First-principles data

crystal & space group & case & theory & remark & result & measured \\
\hline
ordered Si$_{0.5}$Ge$_{0.125}$Sn$_{0.375}$ & #8 & neutral Si vacancy (site 2 of 3), 32-atom simulation cell, with respect to the elemental phases & r²SCAN & doubtful: it includes the strain energy of another functional's geometry & formation energy 1.89 eV & - \\
ordered HgS$_{0.5}$Se$_{0.5}$ & #156 & (11-20) slab, slab thickness = 6.4 Å & PBE+D3(BJ) & - & electron affinity 4.34 eV & - \\
Li4PH & I41/a & - & vdW-DF2 & - & mean electron effective mass 0.40 m_e & - \\
ordered Cd$_{0.5}$Zn$_{0.5}$Se$_{0.5}$Te$_{0.5}$ & #156 & (11-20) slab, slab thickness = 6.5 Å & PBE+D3(BJ) & - & ionization energy 5.60 eV & - \\
α-MgPd$_3$ & #139 & - & GGA-PBE & doubtful & density of states within about 0.4 eV of the Fermi level 0.717 states/eV per atom & - \\
ordered Sc$_{0.5}$Ga$_{0.5}$N & #156 & (11-20) slab, slab thickness = 6.7 Å & GGA-PBE & - & electron affinity 2.06 eV & - \\
B-tantalum(V) oxide & - & - & GGA-PBEsol & - & formation energy -2.90 eV/atom & Ta2O5 (phase not stated): formation enthalpy = -2091.6 kJ/mol, or -3.0969 eV/atom (298 K) \\
YScInN$_3$ (yttrium scandium indium nitride) & #44 & (010) slab, slab thickness = 4.7 Å & r2SCAN+rVV10 & - & ionization energy 3.95 eV & - \\
In6AsP2Sb3 & P31m & (10-10) surface, 6.7 Å film & WC & - & ionization energy 4.97 eV & - \\
chalcopyrite GaP$_{0.5}$As$_{0.5}$ & - & (110) slab, slab thickness = 9.8 Å & HSE06@PBE & - & electron affinity 4.06 eV & - \\
Pt2Al3 & P-3m1 & neutral Al vacancy (6-fold site), 45-atom cell & r²SCAN & - & mean outward shift of the defect site's first shell of neighbours 0.001 Å; largest shift of a host atom 0.064 Å & - \\
Hf$_4$Al$_2$CN & #164 & (11-20) slab, slab thickness = 4.8 Å & PET-OMat-S (machine-learned potential) & - & surface energy 2.05 J/m2 & - \\
CuSn$_3$O$_4$ (copper tin oxide) & #99 & Ga on the Sn site (site 3 of 3), substituted fraction x = 1/12 & rev-vdW-DF2 & - & lattice constant a 3.876 Å; lattice constant c 8.828 Å; mean distance from the doped site to its 4 nearest neighbours 1.908 Å; change in volume per atom -0.536 % & - \\
ordered Al$_{0.25}$In$_{0.75}$P$_{0.25}$As$_{0.75}$ & #6 & - & PET-OMAD-S (machine-learned potential) & - & volume 26.0 Å³/atom & - \\
Hg4SeTeS2 & Pmm2 & - & Stillinger-Weber (force field) & - & bulk modulus 56 GPa & - \\
YSc$_2$InN$_4$ (yttrium scandium indium nitride) & #119 & neutral Sc vacancy (site 1 of 2), in-plane strain: +2.25% biaxial, plane: (001), cell size: 32 atoms, μ$_i$ = μ$_i$(pure element) & MACE-MPA-0 (machine-learned potential) & - & formation energy 7.56 eV & - \\
YLuCl$_6$ (yttrium lutetium chloride) & - & 2D slab & GGA-PBEsol & - & ionization energy 8.29 eV & - \\
ordered Zn$_{0.75}$Cd$_{0.25}$Te$_{0.25}$Se$_{0.5}$S$_{0.25}$ & #8 & - & GGA-PBEsol & - & formation energy -0.57 eV/atom & - \\
cubic perovskite cesium cadmium fluoride & #221 & - & GGA-PBE & - & lattice constant a 4.561 Å; density 5.290 g/cm³; mean distance to the nearest neighbour 2.470 Å; mean distance from Cs to its 12 nearest neighbours 3.225 Å & a = 4.465 Å (295 K, X-ray diffraction), density = 5.639 g/cm³ (perovskite (cubic), 298 K, X-ray) \\
LaCoSi (lanthanum cobalt silicide) & #129 & (100) slab, slab thickness = 8.0 Å & r²SCAN & - & surface energy 1.26 J/m2 & - \\
In$_2$AlSb$_3$ (indium aluminum antimonide) & #156 & (11-20) slab, slab thickness = 4.5 Å & GGA-PBEsol & - & surface energy 0.41 J/m2 & - \\
L12 MgAg$_3$ & #221 & (111) slab, slab thickness = 9.4 Å & r2SCAN+D4 & doubtful: it includes the strain energy of another functional's geometry & surface energy 1.07 J/m2 & - \\
BaFe$_2$S$_3$ (barium iron sulfide) & #63 & (110) slab, slab thickness = 6.6 Å & LDA & doubtful & work function 3.36 eV & - \\
BaCoNiAs$_2$ (barium cobalt nickel arsenide) & #119 & (100) slab, slab thickness = 6.1 Å & GGA-PBE & - & surface energy 0.79 J/m2 & - \\
cadmium orthosilicate (Cd$_2$SiO$_4$) & #55 & (010) slab, slab thickness = 9.7 Å & r²SCAN & - & surface energy 1.45 J/m2 & - \\
Heusler TiFe$_2$Sn & #225 & Co on the Fe site, 25% Co doping & GGA-PBE & - & density of states within about 0.4 eV of the Fermi level 0.482 states/eV per atom; net spin moment of the cell 0.991 μB; largest spin moment on one atom 0.701 μB & - \\
Hf$_2$ZrSe$_6$ (hafnium zirconium selenide) & #12 & 2D slab, 1L & HSE06@PBE & - & calculated smallest direct gap 1.447 eV & - \\
GaAl2Sb3 & P3m1 & neutral Al vacancy (site 1 of 2), 24-atom cell, from the pure elements & SevenNet-l3i5 (machine-learned potential) & - & formation energy 1.27 eV & - \\
ordered Hf$_{0.75}$Zr$_{0.25}$Se$_2$ & #12 & - & r2SCAN+D3(BJ) & - & mean spacing of the layers 6.192 Å & - \\
L12 Fe$_3$Ge & - & (111) slab, slab thickness = 10.5 Å & LDA & - & density of states within about 0.2 eV of the Fermi level 0.721 states/eV per atom; spin polarisation near the Fermi level -51.67 %; largest spin moment on one atom 2.213 μB & - \\
C11b Hf$_2$Cu & - & Zr on the Hf site, 5.56% Zr-doped, under -0.8% (001) epitaxial strain & r²SCAN & - & density of states within about 0.4 eV of the Fermi level 0.508 states/eV per atom & - \\
MgCd3ZnTe5 & R3m & (11-20) surface, 9.0 Å film & PBEsol+D3(BJ) & doubtful: it includes the strain energy of another functional's geometry & surface energy 0.53 J/m2 & - \\